Calculated properties

Q: What does HSE06 give for Ca₃La₃Rh₃PdPt₂ (C2)?
A: The volume per atom is 23 A^3/atom.

Q: What does LDA give for CsScSe2 (R3m)?
A: The harmonic average of the effective mass of holes over crystal directions is 0.427 m_0.

Q: What does PET-OMAD-S+D3(BJ) (machine-learned potential) give for Li2AgAuZrS4 (I222)?
A: The volume per atom is 20 A^3/atom.

Q: What does HSE12 give for Zr₂Fe₂Al (Immm)?
A: The lowest zone-centre optic mode frequency (negative when imaginary) is 142.5 cm-1.

Task: estimate the HSEsol result for HfZrGa (P4/nmm).
Answer: electronic DOS in a window of about ±0.2 eV centered on the Fermi energy 0.685 states/eV per atom

Q: What does LAK give for Lu₂RuAgC (P4/mmm) (lattice parameters set to La₂RuAgC values)?
A: The electronic DOS in a window of about ±0.2 eV centered on the Fermi energy is 0.517 states/eV per atom.

Task: estimate the PBEsol result for MoGeO2 (R-3m) (-1% uniaxial strain along [11-20]).
Answer: volume per atom 12 A^3/atom

Task: estimate the HSE06 result for Cs₂GeP₂ (Ibam) (-3.6% isotropic strain within the (100) plane).
Answer: calculated band-gap energy 1.9 eV

Task: estimate the r2SCAN result for ordered Sn₀.₁Ge₀.₃Si₀.₆ (R3m) (-1.2% isotropic strain within the (0001) plane) (remark: without LO-TO splitting).
Answer: highest Γ-point phonon frequency 487 cm-1

Q: What does PBEsol give for CaMg₂Bi₂ (P3̄m1)?
A: The formation enthalpy is -0.6 eV atom⁻¹.

Task: estimate the PBEsol+D3(BJ) result for BTe (P-3m1).
Answer: volume per atom 19 A^3/atom

Task: estimate the PBEsol result for Ba₂V₂Se₂OF₂ (I4/mmm) (uniaxially strained by +1.5% along [100], zero transverse strain) (remark: not the ground state).
Answer: total magnetic moment per atom 0.3 μB/atom

Task: estimate the PBEsol result for ScSi2 (I41/amd).
Answer: volume per atom 17 A^3/atom
Measurements on ScSi2 (P6/mmm) find a volume of 15.02 Å³/atom (diffraction).

Q: What does MACE-MPA-0 (machine-learned potential) give for Ca2NiPtIn4 (Amm2)?
A: The bulk modulus K is 55 GPa.

Task: estimate the PBEsol result for Cd₂Mg₂SSe₃ (P3m1) (remark: doubtful).
Answer: low-frequency dielectric constant 9

Q: What does PBEsol give for C11b Cr2Al (I4/mmm) (-1.6% biaxial strain in the (110) plane)?
A: The volume per atom is 12 A^3/atom.

Task: estimate the OFR2 result for ordered Sn₀.₄Si₀.₄Ge₀.₂ (R3m) (-1.6% [0001] uniaxial strain).
Answer: electronic DOS in a window of about ±0.2 eV centered on the Fermi energy 0.032 states/eV per atom

Task: estimate the PET-OMat-S (machine-learned potential) result for AgCuCdSnS₄ (I4̄).
Answer: formation enthalpy -0.4 eV atom⁻¹

Task: estimate the GAM result for Ti₃Mn₂Fe (P4/mmm) (+3% isotropic strain within the (001) plane) (remark: doubtful).
Answer: total magnetic moment per atom 0.6 μB/atom

Task: estimate the r2SCAN result for CsCN (cesium cyanide) (Pmmn).
Answer: lowest zone-centre optic mode frequency (negative when imaginary) 26.11 cm-1, average high-frequency dielectric constant 2.073 and direction-averaged n(0) 1.440

Q: What does PET-OMAD-S (machine-learned potential) give for TiSi₄TaC₆ (P3m1) (-1.2% isotropic strain within the (101̄0) plane)?
A: The volume per atom is 11 A^3/atom.

Task: estimate the PBEsol result for W2N (Pmmn).
Answer: electron-phonon coupling constant λ 0.443 and electronic mean free path at T = 300 K 5.795 nm

Q: What does BLYP give for SrCaPtCu (F-43m) (on the lattice of SrCaPtAu)?
A: The electronic DOS in a window of about ±0.2 eV centered on the Fermi energy is 0.538 states/eV per atom and the mean Fermi velocity ⟨v_F⟩ is 5.870 10⁵ m/s.

Task: estimate the LDA result for Sb₃AsS₂Se₄ (Cm).
Answer: formation enthalpy -0.2 eV atom⁻¹

Q: What does r2SCAN give for Zr2TiV3O2 (Imm2) (remark: doubtful: the cell and its end members may not have kept one structure)?
A: The mixing energy relative to ZrTi₂O and ZrV₂O in the Cmmm structure is 11.56 meV/atom.

Q: What does PBEsol give for Ta₃Ru (Fm3̄m)?
A: The bulk modulus K is 245 GPa.

Task: estimate the LDA result for YNbSi (P4/nmm).
Answer: formation enthalpy -0.7 eV atom⁻¹

Q: What does MS2 give for PbZn3S4 (P-43m)?
A: The volume per atom is 23 A^3/atom.

Task: estimate the PBEsol result for SrRh₂B₂N (I4/mmm) (remark: without LO-TO splitting).
Answer: highest Γ-point phonon frequency 1190 cm-1

Task: estimate the r2SCAN result for Cs₃RbAs₄H₄ (P1) (2 GPa).
Answer: lowest zone-centre optic mode frequency (negative when imaginary) 43.20 cm-1

Task: estimate the optB86b-vdW result for MnNi5 (Cmmm) (+3.38% shear strain between [100] and [010]).
Answer: electronic DOS in a window of about ±0.2 eV centered on the Fermi energy 1.179 states/eV per atom, spin polarisation in the vicinity of the Fermi level -28.43 % and maximum spin magnetic moment on a single atom 3.159 Bohr magnetons

Task: estimate the r2SCAN0 result for LaN (lanthanum nitride) (P6₃/mmc).
Answer: calculated E_g^dir 2.135 eV